As measured, BaZr0.5Sn0.5O3 (alloy, Pm-3m) has a band gap of 4.2 eV (UV-vis diffuse reflectance at room temperature). We ran r2SCAN on cubic Ba2ZrSnO6 (Fm-3m) and found that its computed bandgap energy is 4.77 eV.
When MgHgS2 (R3m) is calculated with PBEsol, the computed bandgap energy is 0.62 eV.
Measurements on ScN (Fm-3m) find a band gap of 0.9 eV. When h-ScN (P63/mmc) is calculated with GW (G0W0 from LDA), the computed bandgap energy is 1.62 eV.
We ran PBEsol+D3 on orthorhombic Ge2SnSiO8 (Immm) (-0.8% biaxial strain in the (010) plane) and found that its computed bandgap energy is 1.86 eV.